| compound | symmetry | system | theory | result | experimental value |
|---|---|---|---|---|---|
| GaFeMgO4 | Imma | (110) facet | r2SCAN+U | ionization potential (IP) 5.74 eV | - |
| Sr3N2 | Ia-3 | - | r²SCAN | formation enthalpy -0.66 eV atom⁻¹ | Sr3N2 (phase not stated): formation enthalpy -394 kJ/mol (298 K) |
| PtMgO3 | R-3 | - | r²SCAN | D_calc 8.25 g/cm^3; energy relative to competing phases 18 meV/atom; atomization energy per atom 4.76 eV atom⁻¹ | - |
| FeCoBi2O6 | P4mm | - | HSE | calculated Eg^dir 3.16 eV; D_calc 7.88 g/cm^3; energy relative to competing phases 30 meV/atom | - |
| Pt2Se3 | R-3m | - | optB86b-vdW | net magnetic moment μ 0.00 μB per atom | - |
| SrAs2O6 | P-31m | - | AFQMC on cohesion (against r2SCAN) | cohesive energy correction ΔE_coh from AFQMC 0.04 eV atom⁻¹ | - |
| CdSr2TeO6 | C2/m | - | AFQMC on the volume (with the RPA's size correction) | B_AFQMC 135 GPa; equilibrium volume V0 from auxiliary-field QMC 13.62 Å3/atom; volume correction ΔV/V from AFQMC -1.1 % | - |
| TiBe | Pm-3m | (310) surface | r²SCAN | specific surface energy 2.83 J/m^2 | - |
| PdCuS2 | Pmna | - | r²SCAN | calculated band gap 0.00 eV | - |
| GaPtY | Pnma | - | r²SCAN | rigidity modulus 33.7 GPa; modulus of elasticity in tension 92.7 GPa | - |
| Sr4LaO10B3 | Cm | - | r²SCAN | D_calc 4.31 g/cm^3; energy relative to competing phases 9 meV/atom; atomization energy per atom 6.39 eV atom⁻¹ | - |
| Gd2MoO6 | C2/c | - | r2SCAN+U | volume 13.2 Å3/atom | - |
| Be3Fe | Pm-3m | (221) facet | r²SCAN | specific surface energy 2.87 J/m^2 | - |
| Li2Cr2O7 | C2/c | - | the RPA on the volume (on r2SCAN's orbitals) | RPA atomic volume 13.04 Å3/atom | - |
| antifluorite Mg2Si | - | - | the RPA on the bulk modulus (on r2SCAN's orbitals) | RPA bulk modulus 56.8 GPa | bulk modulus 57 GPa |
| InBi3Se6 | R3m | - | rev-vdW-DF2 | calculated band gap 0.39 eV | Bi1.5In0.5Se3 (alloy, R-3m): band gap 0.6 eV (film, optical) |